DFT results

Formula  Space group  System  Theory  ν_H  Aggregate compressional wave velocity V_P [km s⁻¹]  Transverse sound velocity v_t of the polycrystalline aggregate [km s⁻¹]  Elastic-constant Debye temperature T_D [K]  experiment
cubic PbTiO₃  -  -  vdW-DF2  0.273  5.942  3.320  465.7  PbTiO3 (tetragonal perovskite, P4mm): Poisson's ratio 0.2; PbTiO3 (P4mm): Debye temperature 337 K (polycrystal, calorimetric, specific heat)
YPdSb  F4̄3m  on the lattice of YNiSb  r²SCAN  0.321  5.399  2.770  334.0  -
rock-salt AlN  -  -  vdW-DF2  0.171  11.11  6.997  1103  AlN (P63mc): Poisson's ratio 0.24 (ceramic, substrate material), longitudinal speed of sound 10.7 km/s (ceramic, density 3.23 g/cm3), transverse speed of sound 6.27 km/s (ceramic, hot pressed, 1% porosity); AlN (wurtzite, P63mc): Debye temperature 1150 K
rock-salt ScN  Fm3̄m  -  GGA-PBE  0.190  9.803  6.062  881.1  Debye temperature 721 K
CsAlO2  Fd-3m  -  LAK  0.276  6.182  3.441  443.9  -
B2 CsBr  -  -  GGA-PBE  0.289  2.568  1.399  136.2  Poisson's ratio 0.26 (cubic, 293 K, polycrystalline average calculated from single-crystal elastic data), longitudinal speed of sound 2.478 km/s (CsCl type, single crystal, 298 K, Hill average of single-crystal constants, ultrasonic pulse), transverse speed of sound 1.408 km/s (CsCl type, single crystal, 298 K, Hill average of single-crystal constants, ultrasonic pulse), Debye temperature 149.5 K (CsCl structure, 0 K, from elastic constants, low-temperature limit)
HfC  Fm3̄m  on the lattice of TaC  PBE+SOC  0.231  6.898  4.078  601.3  unstrained HfC (Fm-3m): Poisson's ratio 0.17 (298 K), Debye temperature 549 K (calorimetric, per gram-atom of alloy, low-temperature heat capacity)
RbKCd₂F₆  Fm3̄m  -  GGA-PBE  0.325  4.431  2.255  287.0  -